First-principles data

Calculations on Zn4SSeTe2 (space group Cm) (-3% uniaxial strain along [010]) with r²SCAN yield a volume of 24 Å³/atom.
With GGA-PBEsol, we obtain for Hf2RuCu (space group #225) (-0.8% uniaxial strain along [110]) a volume of 17 Å³/atom.
With AM05, we obtain for HfS (space group P63/mmc) a volume of 16 Å³/atom.
Calculations on In2Ga5N6Sb (space group #160) with r²SCAN yield a volume of 15 Å³/atom.
In experiments on unstrained SiS2 (Ibam), the volume is 24.65 Å³/atom (diffraction). Calculations on orthorhombic silicon disulfide (space group #72) (-1.5% uniaxial strain along [100]) with HSE06+D3 yield a volume of 26 Å³/atom.
In the lab, C (R-3m) shows a volume of 8.74 Å³/atom (diffraction). Calculations on rhombohedral graphite (carbon) (space group #166) with optB88-vdW yield a volume of 9 Å³/atom.
Calculations on inverse Heusler Mn2FeAl (space group #216) with HSE06 (remark: doubtful) yield a volume of 15 Å³/atom.
With HSE06, we obtain for Pt4Pd3Si (space group #139) a volume of 15 Å³/atom.